{"compound": "Fe2YbO4", "space_group": "R-3m", "method": "r²SCAN", "enthalpy of formation [eV atom⁻¹]": -2.2}
{"compound": "cubic strontium fluoride", "space_group": "Fm-3m", "method": "vdW-DF2", "G_iso [GPa]": 31.2, "Young's modulus (isotropic average) [GPa]": 81.0, "isotropic Poisson's ratio": 0.297, "elastic constant C11 [GPa]": 115, "elastic constant C12 [GPa]": 42.2, "elastic constant C13 [GPa]": 42.2, "measured": "shear modulus = 34.6 GPa (300 K, Hill average of single-crystal elastic constants), Young's modulus = 89 GPa, Poisson's ratio = 0.29 (cubic, 293 K, polycrystal average from single-crystal data), C11 = 124 GPa (cubic, single crystal, 298 K), C12 = 43 GPa (single crystal)"}
{"compound": "rock-salt CaTe", "space_group": "Fm-3m", "method": "RPBE", "average volume per atom [Å^3/atom]": 34, "measured": "volume = 31.93 Å³/atom (diffraction)"}
{"compound": "Li2In2SiS6", "space_group": "Cc", "method": "PBE+D3", "unit-cell parameter a [Å]": 12.033, "unit cell dimension b [Å]": 6.908, "c-axis length [Å]": 12.036, "interaxial angle β [degrees]": 110.55, "measured": "a = 12.074, b = 7.022, c = 12.08 Å (single crystal, 296 K, single-crystal diffraction, on the paper's own axes)"}
{"compound": "aragonite-type barium carbonate", "method": "r²SCAN+D3", "unit-cell parameter a [Å]": 6.335, "unit cell dimension b [Å]": 5.323, "c-axis length [Å]": 8.925, "measured": "a = 6.428, b = 5.313, c = 8.896 Å (diffraction, on the paper's own axes)"}
{"compound": "BaMnF4 (barium manganese fluoride)", "space_group": "Cmc21", "method": "RPBE", "calculated E_g [eV]": 3.0}
{"compound": "zincblende aluminum phosphide", "space_group": "F-43m", "method": "LDA", "remark": "of the electrons alone, at long wavelengths", "n": 2.89, "birefringence δ": 0.000, "measured": "refractive index = 3 (zincblende, 300 K)"}
{"compound": "ilmenite nickel titanate", "method": "HSEsol", "unit-cell parameter a [Å]": 4.981, "c-axis length [Å]": 13.615, "measured": "a = 5.037, c = 13.803 Å (diffraction)"}
{"compound": "ReCl3 (rhenium trichloride)", "space_group": "R-3m", "method": "r²SCAN0", "average volume per atom [Å^3/atom]": 28, "measured": "volume = 26.13 Å³/atom (diffraction)"}
{"compound": "cubic potassium tantalate", "system": "using the r²SCAN-relaxed structure", "method": "B3LYP", "calculated minimum direct energy gap [eV]": 4.55, "measured": "smallest direct gap = 4.15 eV (295 K, spectroscopic ellipsometry)"}
{"compound": "La3LuSe6", "space_group": "Pnnm", "method": "r²SCAN+rVV10", "unit-cell parameter a [Å]": 14.684, "unit cell dimension b [Å]": 17.660, "c-axis length [Å]": 4.166, "measured": "a = 14.62, b = 17.574, c = 4.154 Å (single crystal, 193 K, single-crystal X-ray diffraction, on the paper's own axes)"}
{"compound": "sperrylite (platinum diarsenide)", "method": "MS2", "average volume per atom [Å^3/atom]": 18, "measured": "volume = 17.70 Å³/atom (diffraction)"}